First-principles data

Measurements on NaS (R-3m) find a volume of 26.23 Å³/atom (diffraction).
Task: estimate the DFT-PBEsol result for β-NaS.
Answer: volume per atom 21.6 A^3/atom

Q: What does DFT-r2SCAN give for $\mathrm{V_{Se}}^{×}$ (site 1 of 7) in Hf$_3$TaSe$_7$Te (P3m1, trigonal) (36-atom cell, from the pure elements) (remark: doubtful: it includes the strain energy of another functional's geometry)?
A: The formation energy is 3.89 eV.

Q: What does DFT-HSE06 give for MgCd$_3$O$_4$(010) surface (Cm, monoclinic) (8.9 Å film)?
A: The calculated VBM–CBM gap is 2.22 eV.

Task: estimate the DFT-PBE result for PtCuAl$_4$(100) surface (I422, tetragonal) (6.1 Å film).
Answer: ⟨d$_{NN}$⟩ 2.518 Å, z$_{max}$ − z$_{min}$ of the slab's atomic positions 4.899 Å and minimum atomic pair distance r$_{min}$ 2.503 Å

Q: What does DFT-PBEsol give for $\mathrm{Pb_{Sn}}$ in Cu$_3$Sn (P6$_3$/mmc, hexagonal) (16.7% Pb)?
A: The density of electronic states g(E) within roughly 0.4 eV on either side of the Fermi level is 0.262 states/eV per atom.

Task: estimate the HSEsol result for Ga$_2$BSbAs$_2$(11$\bar{2}$0) surface (P3m1, trigonal) (5.8 Å film).
Answer: electron affinity (EA) 4.81 eV

Q: What does DFT-PBE give for a neutral N vacancy (site 3 of 4) in GeSi2N4 (Cc) (28-atom cell)?
A: The M$_{tot}$ per cell is 0.999 μ_B and the maximum site-projected spin moment is 0.203 μ_B.

Task: estimate the DFT-PBEsol result for TaPbSe$_2$(11$\bar{2}$0) surface (P$\bar{6}$m2, hexagonal) (6.8 Å film).
Answer: work function 4.28 eV

Q: What does HSE06@PBE give for orthorhombic SrH$_2$(001) surface (10.8 Å film)?
A: The calculated minimum vertical band gap is 4.026 eV.

Q: What does PW91 give for $\mathrm{Nb_{W}}$ (site 2 of 2) in WN (P6$_3$/mmc, hexagonal) (1 in 16) (remark: doubtful: the average over energy may be far from the value at the Fermi level itself, and can even change the other way)?
A: The density of electronic states g(E) within roughly 0.4 eV on either side of the Fermi level is 0.342 states/eV per atom.

Task: estimate the DFT-PBE result for a (110)-oriented slab of Pd (about 8 Å thick, with Pt for the outermost Pd).
Answer: work function 5.36 eV

Q: What does PET-MAD-S 1.6 (machine-learned potential) give for a neutral S-on-Te antisite in Hf2SSe2Te (P3m1) (24-atom cell, from the pure elements) (remark: doubtful: it includes the strain energy of another functional's geometry)?
A: The formation energy is -1.27 eV.